Calculated properties

- HfTaMoC3 (space group Cmcm): r2SCAN shear modulus 217 GPa, modulus of elasticity 528 GPa
- YOF (space group P2<sub>1</sub>/c, no. 14): an estimate of Ce³⁺'s light (r²SCAN+U ΔSCF and a learned potential's force constants) estimated Ce³⁺ Stokes shift 0.23 eV, estimated FWHM of each of the two Ce³⁺ emission bands at room temperature 199 meV
- Ni<sub>12</sub>In<sub>6</sub>TaTe<sub>12</sub> (space group P2<sub>1</sub>/m, no. 11): r²SCAN+rVV10 calculated density 8.15 g/cm3, energy above the convex hull of competing phases 61 meV per atom, E<sub>coh</sub> 3.89 eV/atom, density of states at the Fermi energy 0.71 per eV per atom
- Lu3Hf13AsTe31 (space group P3m1): r2SCAN computed band gap E<sub>g</sub> 0.00 eV